DFT results

We ran optB88-vdW on AlBP2 (P3m1) (using the GaBP2 cell parameters) and found that its calculated smallest direct gap is 0.948 eV.

We ran PBEsol on HfTiSnO6 (P312) and found that its static permittivity is 34.4.

When Rb3AuCl2 (Immm) is calculated with vdW-DF2, the mean electron mass is 0.68 electron masses.

We ran HSEsol on Zr2Zn2GaGe (P-6m2) and found that its calculated band gap is 0.00 eV.

We ran r2SCAN on La2Tl2SSe3 (P3m1) and found that its density is 6.260 g/cm³, its mean distance to the nearest neighbour is 3.068 Å, its lattice constant a is 4.369 Å, its lattice constant c is 15.34 Å and its mean distance from the La site to its 6 nearest neighbours is 2.994 Å.

When Ag2CuVTe4 (P-42m) is calculated with HSE06, the calculated smallest direct gap is 1.274 eV.

When TiOsAl2 (F-43m) is calculated with HSE06 (remark: doubtful: it includes the strain energy of another functional's geometry), the energy of formation is -0.65 eV per atom.

When HfSn2GeO8 (Cmm2) is calculated with HSE06, the calculated band gap is 3.69 eV.

We ran PBEsol on M'-LuTaO4 (P2/c) and found that its elastic Debye temperature is 391.6 K.

When Sc4InN2S (P-6m2) is calculated with v2-sregTM, the density of states within about 0.2 eV of the Fermi level is 0.441 states/eV per atom.

We ran PBEsol on Cu2SiS3 (Cmc21) (uniaxial ε_[100] = +2%, ε⊥ = 0) and found that its static permittivity is 10.9.

When Al2Ge2Se3S (Fmm2) is calculated with OFR2, the energy of formation is -0.53 eV per atom.

We ran HSE06 on BaCaS2 (R-3m) and found that its calculated smallest direct gap is 3.578 eV.

When GaAl4PSb4 (R3m) (+2% biaxial strain in the (0001) plane) is calculated with HSEsol, the calculated band gap is 0.66 eV.

When CsAuMnTe2 (Cmme) is calculated with r²SCAN+rVV10 (remark: not the ground state), the energy of formation is -0.71 eV per atom.

When VIn3O4Cl4 (Fmm2) is calculated with LDA+U, the largest spin moment on one atom is 1.932 μB.

We ran r2SCAN on ZnTe and found that its static permittivity is 10.5. Experiment gives it a static permittivity of 9.67 (sphalerite).

We ran HSE06 on vacancy-ordered double perovskite Rb2ZrCl6 and found that its calculated band gap is 5.03 eV.

When mohite (Cu2SnS3) (under uniaxial strain of -1% in the [001] direction) is calculated with PBEsol, the lattice constant a is 6.586 Å, the lattice constant b is 11.46 Å, the lattice constant c is 6.549 Å, the density is 4.864 g/cm³, the mean distance to the nearest neighbour is 2.291 Å and the shortest distance from S to its first shell of neighbours is 2.260 Å. When Cu2SnS3 (Cc) is measured, a = 6.66, b = 11.54, c = 6.66 Å (powder, XRD, on the paper's own axes). When unstrained Cu2SnS3 (monoclinic, Cc) is measured, the density is 4.708 g/cm³ (X-ray density).

When Mg2VI6 (P-31m) is calculated with r²SCAN+D3(BJ)+SOC, the largest spin moment on one atom is 2.654 μB and the largest orbital moment on one atom, in size is 0.014 μB.

We ran r2SCAN on HfWO5 (Amm2) and found that its density is 7.445 g/cm³, its mean distance to the nearest neighbour is 1.904 Å, its lattice constant a is 3.836 Å, its lattice constant b is 3.832 Å, its lattice constant c is 13.42 Å and its mean distance from the Hf site to its 6 nearest neighbours is 2.102 Å.

When Cs2AuAs (Cmcm) (+0.75% biaxial strain in the (001) plane) is calculated with r2SCAN, the lattice constant a is 11.22 Å, the lattice constant b is 7.877 Å, the lattice constant c is 6.745 Å, the density is 5.992 g/cm³, the mean distance to the nearest neighbour is 3.105 Å and the shortest distance from Au to its first shell of neighbours is 2.504 Å.

We ran HSE06 on Zn3PdAg (C2/c) and found that its density of states within about 0.2 eV of the Fermi level is 0.237 states/eV per atom.

When LiAuF4 (C2/m) is calculated with HSE06, the calculated band gap is 4.18 eV.